| crystal | symmetry | system | experimental value | functional | remark | result |
|---|---|---|---|---|---|---|
| WNb₃ | P4/mmm, #123 | same cell size and shape as WMo₃ | - | DFT (PBEsol) | - | density of states within about 0.2 eV of the Fermi level 0.919 states/eV per atom; mean Fermi velocity 6.357 10⁵ m/s; shear modulus (Hill average) 64.33 GPa; Young's modulus (Hill average) 180.2 GPa; elastic constant C11 383.0 GPa; elastic constant C12 284.6 GPa |
| K₂PdF₄ | I4/mmm, #139 | same cell size and shape as K₂PtF₄ | - | DFT (PBEsol) | - | density of states within about 0.2 eV of the Fermi level 0.218 states/eV per atom |
| SnCdGe2As4 | Cm | - | - | PET-OMat-S (machine-learned potential) | without LO-TO splitting | highest zone-center phonon frequency 247 cm⁻¹ |
| SrTi₃O₆ | P4/mmm, #123 | - | - | MACE-MPA-0 (machine-learned potential) | - | elastic constant C44 0.60 GPa |
| Pt₃Ni₄ | C2/m, #12 | collinear AFM, moments changing sign from one (010) plane to the next | - | DFT (PBEsol) | doubtful: it includes the strain energy of another functional's geometry | energy relative to the ferromagnetic start 41.16 meV per Ni atom |
| VPt₂S₆ | C2/m, #12 | - | - | DFT (LDA) | - | net magnetic moment 0.12 μB per atom |
| In2GaAlO6 | R3 | - | - | PBE+D3 | doubtful: it includes the strain energy of another functional's geometry | formation energy -1.96 eV per atom |
| MnFePtCo₅ | Pmmm, #47 | +2% strain along [010], no Poisson relaxation | - | DFT (PBE) | - | density of states within about 0.2 eV of the Fermi level 1.181 states/eV per atom; spin polarisation near the Fermi level -48.10 %; largest spin moment on one atom 3.125 μB; energy relative to the unstrained cell 4.395 meV/atom; uniaxial stress, positive in tension 5.866 GPa |
| Ce₂BiO₂ | I4/mmm, #139 | - | volume = 22.35 Å³/atom (diffraction) | SevenNet-0 (machine-learned potential) | - | volume 21.3 Å³ per atom |
| β-GaS | P63/mmc | - | smallest direct gap = 3.05 eV (hexagonal) | PBE+D3 | - | computed smallest direct gap 1.627 eV |
| KNiW₂O₈ | P3̄m1, #164 | - | - | DFT (r2SCAN) | - | net magnetic moment 0.00 μB per atom |
| ordered Ba₀.₅Sr₀.₅RuO₃ | Amm2, #38 | - | - | DFT (PBEsol) | - | lattice constant a 7.450 Å; lattice constant b 3.240 Å; lattice constant c 10.28 Å; density 7.000 g/cm³; mean distance to the nearest neighbour 2.106 Å |